Computed values

When trigonal Al2YSi2 (space group P-3m1) is calculated with WC, the atomic volume is 19.8 Å³ per atom. As measured, Al2YSi2 (P-3m1) has a volume of 20.06 Å³/atom (diffraction). When trigonal ordered InSe0.75S0.25 (space group P3m1) (-0.75% equibiaxial strain in (0001)) is calculated with PBE+D3(BJ), the lattice parameter a is 3.953 Å, the cell length c is 16.64 Å, the crystallographic density Dx is 5.370 g/cm3, the mean nearest-neighbour (NN) spacing is 2.617 Å, the minimum first-shell coordination distance d_min of Se is 2.637 Å and the maximum first-shell Se–neighbour separation r_max is 2.640 Å. We ran LDA on hexagonal SnGa2CdO6 (space group P-6m2) and found that its electronic density of states near the Fermi level (within about 0.2 eV) is 0.104 states/eV per atom. When In2GaAl3P6 (space group P-4m2) (-3% biaxial strain in the (110) plane) is calculated with PBE, the hole effective mass (harmonic mean over directions) is 0.267 mₑ.